| compound | space group | case | measured | theory | remark | result |
|---|---|---|---|---|---|---|
| SnSSe | P3m1 | sheet, 4 layers | - | LAK | - | hole mass (harmonic mean over directions) 0.405 m_e |
| rhombohedral ordered MgSn0.5Ge0.5O3 | R3, no. 146 | neutral Sn vacancy defect, 40-atom host supercell | - | HSE06 hybrid DFT | - | calculated widest gap near the Fermi level 2.281 eV; calculated gap between filled and empty levels 0.000 eV; net spin moment of the cell 4 μB; largest spin moment on one atom 0.620 μB |
| orthorhombic ordered Si0.5Ge0.5 | Pmma, no. 51 | Ga substituting for Ge (next to 2 Ge and 2 Si), 1/16 substitution | - | PET-MAD-S 1.6 (machine-learned potential) | - | substitution energy -0.02 eV |
| orthorhombic ordered W0.5Mo0.5Si2 | Cmmm, no. 65 | (010) face, 11.7 Å thick film | - | r²SCAN+SOC | - | work function 4.56 eV |
| rhombohedral ordered Mg0.5Cd0.25Zn0.25O | R-3m, no. 166 | neutral Zn vacancy defect, 32-atom simulation cell, with respect to the elemental phases | - | DFT (PBEsol) | - | defect formation energy 5.35 eV |
| cubic ordered Sn0.25Si0.75C | P-43m, no. 215 | - | - | DFT (PBEsol) | - | lattice constant a 4.523 Å |
| Sb2Se2Te | R3m | - | a = 4.112, c = 29.495 Å (diffraction) | r²SCAN+D3(BJ) | - | lattice constant a 4.110 Å; lattice constant c 29.52 Å; density 6.102 g/cm³; mean distance to the nearest neighbour 2.903 Å; mean spacing of the layers 9.841 Å |
| monoclinic Li3InCo2O6 (lithium indium cobalt oxide) | C2/m, no. 12 | - | - | r2SCAN meta-GGA | - | volume 8.9 Å³ per atom |
| monoclinic W2MoCrN4 (tungsten molybdenum chromium nitride) | Cm, no. 8 | (010) face, 5.7 Å thick film | - | r2SCAN meta-GGA | - | net moment 0.17 μB per atom |
| rutile CrO2 | P42/mnm, no. 136 | - | - | DFT (PBE) | - | density of states within about 0.4 eV of the Fermi level 0.285 states/eV per atom; spin polarisation near the Fermi level 99.90 %; largest spin moment on one atom 2.300 μB |
| rhombohedral Zr3C2 (zirconium carbide) | R-3c, no. 167 | (0001) face, 8.0 Å thick film | - | DFT (PBEsol) | - | work function 4.49 eV |
| cubic Zr-Cd compound Zr3Cd | Pm-3m, no. 221 | (111) face, 10.1 Å thick film | - | DFT (PBEsol) | - | density of states within about 0.2 eV of the Fermi level 1.200 states/eV per atom |
| monoclinic GeSiSn | C2/m, no. 12 | (100) face, 6.2 Å film with H-terminated surfaces | - | HSEsol | - | ionization potential 5.13 eV |
| In4AlP3As2 | R3m | - | - | PET-OMAD-S+D3(BJ) (machine-learned potential) | without LO-TO splitting | top optical phonon 437 cm⁻¹ |
| kyanite (Al2O5Si) | P-1, no. 2 | Pb substituting for Al (site 3 of 4), 1/8 substitution | - | r2SCAN meta-GGA | - | lattice constant a 5.758 Å; lattice constant b 7.278 Å; lattice constant c 8.111 Å; mean distance from the doped site to its 6 nearest neighbours 2.242 Å; change in volume per atom 8.473 % |
| TiNiSi | F-43m | - | - | DFT (PBE) | - | elastic constant C44 102.2 GPa |
| rhombohedral CoCuSi4 (cobalt copper silicide) | R-3m, no. 166 | - | - | DFT (PBEsol) | - | energy of formation -0.24 eV per atom |
| hexagonal BiITe | P63mc, no. 186 | Se substituting for I, 1/8 substitution | - | r²SCAN+D3(BJ) | - | lattice constant a 4.333 Å; lattice constant c 13.98 Å; mean distance from the doped site to its 3 nearest neighbours 2.913 Å; change in volume per atom -1.949 % |
| FeMoSi2 (iron molybdenum silicide) | - | film with its surfaces parallel to the (001) planes, film thickness ~9 Å, plane indexed on the ordered lattice, Ta replacing the outermost Mo atoms | - | r2SCAN meta-GGA | - | density of states within about 0.2 eV of the Fermi level 0.570 states/eV per atom; spin polarisation near the Fermi level -16.14 %; largest spin moment on one atom 2.218 μB |
| Na6ZnSn2 | C2/m | (010) surface, 8.1 Å film | - | DFT (PBEsol) | - | mean distance to the nearest neighbour 2.910 Å; distance between the film's outermost nuclei 5.980 Å; shortest distance between two atoms 2.535 Å |
| trigonal COW2 | P3m1, no. 156 | (11-20) face, 4.4 Å thick film | - | DFT (PBE) | doubtful | density of states within about 0.2 eV of the Fermi level 0.315 states/eV per atom |
| TiWNi4 | C2/m | (100) surface, 3.9 Å film | - | revPBE | doubtful: it includes the strain energy of another functional's geometry | surface energy 2.49 J/m² |
| trigonal Be2YTaSi2 (beryllium yttrium tantalum silicide) | P-3m1, no. 164 | (11-20) face, 3.7 Å thick film | - | DFT (PBEsol) | - | surface energy 2.15 J/m² |
| rhombohedral B2CSe | R3m, no. 160 | atomically thin sheet, 2-layer stack | - | rev-vdW-DF2 | doubtful | ionization potential 4.26 eV |